Simulation summary

Calculations on V3Co20B6 (space group Fm-3m) with r2SCAN yield a K_0 of 240 GPa.
With PBEsol, we obtain for Ca3MgAg3 (space group No. 63) a K_0 of 42 GPa.
With r2SCAN, we obtain for Hf2GeN4 (space group No. 227) a K_0 of 225 GPa.
With r2SCAN+rVV10, we obtain for CsRbCdSiSe4 (space group I222) a K_0 of 25 GPa.
Calculations on MgCdSb4 (space group No. 22) with r2SCAN+rVV10 yield a K_0 of 35 GPa.
Calculations on Li3AgIn4Se4S4 (space group No. 160) with r2SCAN+rVV10 yield a K_0 of 60 GPa.
With r2SCAN+U, we obtain for Fe2F9 (space group R32) a K_0 of 30 GPa.
Calculations on InSb3Te6 (space group No. 11) with r2SCAN+rVV10 yield a K_0 of 25 GPa.
Calculations on Ag2Ni3Mn3FePd(AsO4)2(PO4)4 (space group No. 5) with r2SCAN yield a K_0 of 126 GPa.
With r2SCAN, we obtain for Ta3Nb3V2Ir8Ge8 (space group No. 6) a K_0 of 229 GPa.
With r2SCAN+U, we obtain for CuPdO2 (space group No. 53) a K_0 of 173 GPa.
Calculations on MgTi5N6 (space group No. 12) with r2SCAN yield a K_0 of 274 GPa.
Calculations on Ag2Be6GaAlO10 (space group P-3m1) with r2SCAN yield a K_0 of 198 GPa.
Calculations on HfVO3 (space group No. 148) with r2SCAN+U yield a K_0 of 169 GPa.
Calculations on CdZnAsP (space group No. 19) with r2SCAN yield a K_0 of 69 GPa.
Calculations on wurtzite AgBr with r2SCAN yield a K_0 of 32 GPa. Measurements on AgBr (phase not stated) find a bulk modulus of 40.8 GPa (293 K, cubic, from single-crystal elastic constants).
Calculations on LaOBr (space group P4/nmm) with r2SCAN yield a K_0 of 42 GPa.
With PBEsol, we obtain for ScFeCo4Ga2 (space group No. 141) a K_0 of 189 GPa.
With r2SCAN+rVV10, we obtain for ZnGa2SnAs4 (space group No. 121) a K_0 of 70 GPa.
Calculations on Cu2CdP8 (space group No. 15) with r2SCAN+rVV10 yield a K_0 of 75 GPa.
With PBEsol, we obtain for hexagonal VSi2 a K_0 of 188 GPa. In experiments on it, the bulk modulus is 167.2 GPa (single crystal, Hill average of measured single-crystal elastic constants).
Calculations on CaHf(BO3)2 (space group R-3) with r2SCAN yield a K_0 of 125 GPa.
Calculations on NaIO3 (space group No. 62) with r2SCAN yield a K_0 of 34 GPa.
With r2SCAN, we obtain for Sr2PtSb2 (space group No. 36) a K_0 of 49 GPa.
Calculations on hexagonal GeSb2Te4 with r2SCAN yield a K_0 of 24 GPa.
Calculations on Rh2WO6 (space group No. 150) with r2SCAN+U yield a K_0 of 226 GPa.
Calculations on As2Te3 (space group No. 14) with r2SCAN+rVV10 yield a K_0 of 20 GPa. Experiment gives As2Te3 (C2/m) a bulk modulus of 24 GPa (powder, high-pressure X-ray diffraction).
With r2SCAN, we obtain for BaSb2O6 (space group P-31m) a K_0 of 97 GPa.
Calculations on Al9Sb5Te6 (space group Pmm2) with r2SCAN+rVV10 yield a K_0 of 31 GPa.
Calculations on GaSiSe (space group No. 164) with r2SCAN+D4 yield a K_0 of 39 GPa.
Calculations on ZnSn7O8 (space group No. 146) with r2SCAN+rVV10 yield a K_0 of 36 GPa.
Calculations on NaVW2S6 (space group No. 193) with r2SCAN+rVV10 yield a K_0 of 54 GPa.